When monoclinic NaO6OsTe (P2/c, no. 13) is calculated with r2SCAN+rVV10, the volume is 12.9 A^3/atom.
When tetragonal MnO4Sb (I41md, no. 109) is calculated with r2SCAN+U, the mass per unit volume is 6.08 g cm⁻³, the energy above the lowest-energy combination of other phases is 12 meV per atom and the density of states at the Fermi energy is 0.02 per eV per atom.
We ran r2SCAN+U+rVV10 on orthorhombic Mg(OH)2 (magnesium dihydroxide) (Cmc21, no. 36) and found that its mass per unit volume is 2.53 g cm⁻³. As measured, Mg(OH)2 (brucite, P-3m1) has a density of 2.368 g/cm³ (at STP).
When cubic CCa3Te (Pm-3m, no. 221) is calculated with r2SCAN+rVV10, the mass per unit volume is 3.47 g cm⁻³, the energy above the lowest-energy combination of other phases is 158 meV per atom, the cohesive energy (E_coh) is 4.08 eV atom⁻¹ and the density of states at the Fermi energy is 0.11 per eV per atom.
When rhombohedral FeMn2O6Ta (R3, no. 146) is calculated with r2SCAN, at 0 K, by one route, the Ps is 87.2 μC/cm2.
When tetragonal MnWO4 (manganese(II) tungstate) (I41md, no. 109) is calculated with r2SCAN+U, the largest atomic magnetic moment is 4.06 μ_B, the magnetisation μ0M is 0.00 T and the energy change from FM to the most stable non-FM ordering is -11.7 meV per magnetic atom. When MnWO4 (P2/c) is measured, the ordered moment is 4.42 μB (for Mn).
When tetragonal Mn4Ni2PdRu (I4/mmm, no. 139) is calculated with r²SCAN, the total magnetic moment per atom is 0.00 μB/atom.
We ran r2SCAN+rVV10 on orthorhombic AlAuS2 (Fdd2, no. 43) and found that its mass per unit volume is 5.66 g cm⁻³ and its cohesive energy (E_coh) is 4.14 eV atom⁻¹.
We ran HSE06 on β-lithium antimonide and found that its calculated Eg (direct) is 3.13 eV, its mass per unit volume is 3.42 g cm⁻³ and its energy above the lowest-energy combination of other phases is -82 meV per atom. As measured, it has a density of 3.29 g/cm³ (β). As measured, Li3Sb (Fm-3m) has a smallest direct gap of 3.1 eV (film, optical).
When orthorhombic CuN3Si2 (Imm2, no. 44) is calculated with r²SCAN, the total magnetic moment per atom is 0.00 μB/atom.
We ran PBE with spin-orbit coupling, by independent particles and with the shift to HSE06's gap, where absorption reaches 1 per μm on Rb2AgIrCl6 (Fm-3m) (gap: HSE06, wavelength: 589, thickness: 500) and found that its threshold energy hν for an absorption coefficient of 1 per μm including the spin-orbit interaction is 2.77 eV.
We ran r²SCAN on orthorhombic NiScSi (Pnma, no. 62) and found that its mass per unit volume is 4.95 g cm⁻³, its energy above the lowest-energy combination of other phases is -45 meV per atom, its cohesive energy (E_coh) is 5.36 eV atom⁻¹ and its density of states at the Fermi energy is 0.43 per eV per atom.